Simulation summary

CuP₁₅ (space group P2₁/c) was studied in HSE06, where its computed bandgap equals 2.04 eV.

Within HSE06, BaSrHf₂O₆ (space group P4/mmm) is found to have a computed bandgap of 5.26 eV.

In the lab, Mg0.25Zn0.75O (alloy, wurtzite, P63mc) shows a band gap of 3.8 eV (film, 300 K, optical absorption). MgZn₃O₄ (space group Cm) was studied in HSE06, where its computed bandgap equals 3.06 eV.

Within r2SCAN+rVV10, SrLaY₂NiBi₃S (space group R3m) is found to have a computed bandgap of 0.00 eV.

Within r2SCANh, Zn₃Be₉PoSe₁₁ (space group P3m1) is found to have a computed bandgap of 3.12 eV.

Within G0W0 with spin-orbit coupling, AlGeAsO₆ (space group P4₂nm) is found to have a computed bandgap of 4.86 eV.

Within GW (G₀W₀@r2SCAN), WMo₂Te₆ (space group Cmcm) (start: r²SCAN) is found to have a computed bandgap of 1.11 eV.

Within r2SCAN, LiNi₁₆Ge₁₅ (space group Pm) is found to have a computed bandgap of 0.00 eV.

Si10C10F (space group P-3m1) was studied in HSE06, where its computed bandgap equals 2.23 eV.

RhCu₃H (space group C2/m) was studied in r2SCAN, where its computed bandgap equals 0.00 eV.

Within r2SCAN+rVV10, Hg₂Cd₃O₄(OH)Cl (space group C2/m) is found to have a computed bandgap of 1.18 eV.

indium arsenate (space group Pnma) was studied in an optimally tuned hybrid with spin-orbit coupling, where its computed bandgap equals 5.20 eV.